1. Co2NiCu (space group Cm): PET-OMat-S (machine-learned potential) bulk modulus B0 185 GPa
2. ordered Zr0.5Hf0.5Ge (space group Pmmn), lattice parameters set to ZrTiGe2 values: GGA-PBE avg. NN distance rNN 2.691 Å, mean distance d_avg of the 10 nearest atoms from the Hf site 2.916 Å
3. W3Mo4 (space group R3m): EAM (force field) GH 137.5 GPa, VRH Young's modulus 356.8 GPa, second-order elastic constant C11 473.5 GPa, second-order elastic constant C12 200.9 GPa, second-order elastic constant C13 206.3 GPa, second-order elastic constant C33 471.6 GPa
4. NiSbTe4 (space group P2/m), -1.6% biaxial strain in the (010) plane: SCAN N(E) within ~0.2 eV of EF 0.573 states/eV per atom
5. MgCd2ZnTe4 (space group Cm): HSE06@PBE calculated band gap 1.73 eV
6. W2MoO9 (space group Cmmm), +1.2% biaxial strain in the (001) plane: GGA-PBEsol lattice constant a 7.496 Å, cell parameter along the b axis 12.95 Å, length of lattice vector c 3.798 Å, ρ_calc 5.474 g/cm³, avg. NN distance rNN 1.909 Å, min. Mo–1NN distance 1.899 Å
7. ZrTiSn2S8 (space group C2/m), (001)-plane biaxial strain: -1.2%: PET-OMAD-S (machine-learned potential) strain energy Es 1.952 meV atom⁻¹, mean biaxial stress (tension positive) -1.221 GPa
8. MgZn2O3 (space group R3), at 10 GPa: GGA-PBEsol static dielectric constant ε0 7.4
9. MgZn5O6 (space group Cm): GGA-PBE min. Mg–1NN distance 1.979 Å, distance from Mg to its farthest first-shell neighbor 1.997 Å
10. Tl2InI3 (space group Cmmm): GGA-PBEsol formation enthalpy -0.66 eV per atom
11. cubic perovskite YAlO3: GGA-PBE me* 0.45 mₑ
12. NiInSn (space group Amm2): GGA-PBE (remark: doubtful: it includes the strain energy of another functional's geometry) formation enthalpy -0.03 eV per atom
13. Ga2Al2PSb3 (space group Pm), (001)-plane biaxial strain: +2.25%: r²SCAN (remark: without LO-TO splitting) ω_max(Γ) 375 cm-1
14. HfSiO4 (space group P-6m2), -2% biaxial strain in the (10-10) plane: GGA-PBEsol average volume per atom 22.7 Å³/atom [experiment: unstrained HfSiO4 (I41/amd): volume = 10.73 Å³/atom (diffraction)]
15. AgLiTa2S6 (space group Cmmm), at 6 GPa: r²SCAN distance from Ta to its farthest first-shell neighbor 2.402 Å, volume strain εV -6.189 %
16. LaCuOS (space group P4/nmm), +1.5% uniaxial strain along [110]: GGA-PBEsol lowest optical-branch frequency at the BZ center (negative for an imaginary mode) 66.74 cm-1, direction-averaged optical dielectric constant 7.608, isotropically averaged refractive index n(λ → ∞) 2.758
17. Y3C2Br (space group P-3m1), (0001)-plane biaxial strain: -1.5%: LDA lattice constant a 3.562 Å, length of lattice vector c 9.876 Å, ρ_calc 5.670 g/cm³, avg. NN distance rNN 2.503 Å, min. Br–1NN distance 3.045 Å, distance from Br to its farthest first-shell neighbor 3.045 Å
18. Ba3Zr2S7 (space group I4/mmm), -1.6% biaxial strain in the (001) plane: GGA-PBE me* 0.24 mₑ
19. Ta (space group Im-3m): LDA+SOC N(E) within ~0.2 eV of EF 1.378 states/eV per atom, mean Fermi velocity ⟨vF⟩ 5.931 10⁵ m/s
20. full-Heusler FeCo2Ge: LDA average volume per atom 10.9 Å³/atom
21. BiI (space group P63/mmc): r²SCAN+D3(BJ) ρ_calc 6.054 g/cm³, avg. NN distance rNN 3.220 Å, lattice constant a 5.748 Å, length of lattice vector c 6.440 Å, shortest interatomic distance involving Bi 3.220 Å
22. AgAl3 (space group P4/mmm): EAM (force field) average volume per atom 16.6 Å³/atom
23. AgZr2 (space group I4/mmm): GGA-PBE average volume per atom 21.4 Å³/atom [experiment: volume = 21.08 Å³/atom (diffraction)]
24. NaInS2 (space group R-3m): GGA-PBE average volume per atom 21.5 Å³/atom [experiment: volume = 20.76 Å³/atom (diffraction)]